DFT results

Formula; Symmetry; System; Theory; Cell volume per atom [Å^3/atom]; observed
tungsten iridium oxide (WIrO4); Cmmm, no. 65; -0.8% uniaxial strain along [010]; PW91; 11.2; -
Ge3Si; C2/m, no. 12; +1.6% biaxial strain in the (100) plane; rev-vdW-DF2; 23.6; -
zinc cadmium telluride (ZnCd3Te4); P-43m, no. 215; -; LDA; 31.6; -
sodium lanthanum zirconium oxide (NaLaZr2O6); Amm2, no. 38; -; r²SCAN; 14.1; -
lithium chromium fluoride (LiCrF4); I4_1/amd, no. 141; -; MACE-MPA-0 (machine-learned potential); 11.5; -
HfSn2GeO8; Pm, no. 6; -; SevenNet-l3i5 (machine-learned potential); 13.4; -
beta-Fe2PO5; -; at 10 GPa; PBEsol; 10.5; Fe2PO5 (I41/amd) at ambient pressure: volume 11.08 Å³/atom (293 K, diffraction)
NaLiSO; P3m1; -; revTPSS; 16.7; -
intermetallic RhAl3; P-6m2, no. 187; -; MACE-MPA-0 (machine-learned potential); 15.0; -
hafnium tungsten oxide (HfWO5); I4mm, no. 107; -; PBE; 19.6; -
calcium magnesium antimonide (CaMg2Sb2); P-3m1, no. 164; +0.75% biaxial strain in the (0001) plane; PET-OMAD-S+D3(BJ) (machine-learned potential); 26.6; unstrained CaMg2Sb2 (P-3m1): volume 28.51 Å³/atom (diffraction)
rock-salt SrSe; Fm-3m; at 2 GPa; rSCAN; 29.6; SrSe (Fm-3m) at ambient pressure: volume 30.23 Å³/atom (diffraction)